Calculated properties

Q: What does PET-OMAD-S (machine-learned potential) give for Ta2NbW2C5 [#12] (+0.75% uniaxial strain along [001])?
A: The atomic volume is 10.7 A^3/atom.

Task: estimate the PW91 result for ZrNi6Ge3Si3 [P-6m2].
Answer: DOS within ~0.4 eV of E_F 0.593 states/eV per atom

Q: What does DFT-PBEsol give for Ag2TaNbO6 [R3] (-3% biaxial strain in the (0001) plane)?
A: The energy relative to the unstrained structure is 17.88 meV/atom and the mean biaxial stress (tension positive) is -8.177 GPa.

As measured, Sr3CrN3 (P63/m) has a = 7.724, c = 5.249 Å (single crystal, single-crystal X-ray diffraction).
Q: What does DFT-PBE give for Sr3CrN3 [#176]?
A: The a is 7.827 Å, the unit-cell parameter c is 5.252 Å, the calculated density is 4.253 g/cm3, the average nearest-neighbour interatomic distance is 2.136 Å, the shortest Sr nearest-neighbour distance is 2.680 Å and the maximum distance from Sr to its first-shell neighbors is 3.170 Å.

Task: estimate the DFT-PBE result for ε-iron monosilicide (+1% biaxial strain in the (111) plane).
Answer: energy relative to the unstrained structure 3.075 meV/atom and mean biaxial stress (tension positive) 4.556 GPa

Q: What does PET-OMAD-S (machine-learned potential) give for Ba2CaReS6 [#87]?
A: The lowest q = 0 optical phonon frequency ν_opt (minus sign if imaginary) is 44.58 1/cm.

Q: What does DFT-r2SCAN give for W2S3Se [#156]?
A: The computed direct gap E_g,dir is 1.359 eV.

Task: estimate the DFT-PBE result for ruthenium (at 12 GPa).
Answer: DOS within ~0.2 eV of E_F 0.764 states/eV per atom

Task: estimate the DFT-HSE06 result for Si2GeSn [#115] (+2.4% biaxial strain in the (001) plane).
Answer: computed direct gap E_g,dir 0.538 eV

Task: estimate the DFT-r2SCAN result for auricupride (AuCu3) (+1.6% biaxial strain in the (001) plane) (remark: doubtful).
Answer: average band velocity magnitude at E_F 8.804 10⁵ m/s

Q: What does HSEsol give for a sheet of WSe2?
A: The computed direct gap E_g,dir is 2.226 eV.

Q: What does DFT-PBEsol give for PZT 50/50 [#38]?
A: The maximum distance from Pb to its first-shell neighbors is 2.652 Å.

Q: What does r²SCAN+rVV10 give for Bi2Sr2CdCu2O8 [#139] (remark: doubtful)?
A: The DOS within ~0.4 eV of E_F is 0.159 states/eV per atom.

Q: What does PW91+SOC give for Hf3Cu4Ga2 [#189]?
A: The DOS within ~0.2 eV of E_F is 0.510 states/eV per atom.

Q: What does DFT-r2SCAN give for SnSiO4 [Pmma] (remark: doubtful)?
A: The direction-averaged hole mass m_h (harmonic mean) is 1.638 m₀.

Q: What does PBE+rVV10L give for MnFeB8 [#12] (on the lattice of MoFeB8)?
A: The DOS within ~0.2 eV of E_F is 0.177 states/eV per atom, the near-E_F spin polarization is -10.46 % and the highest spin moment of any atom is 0.598 Bohr magnetons.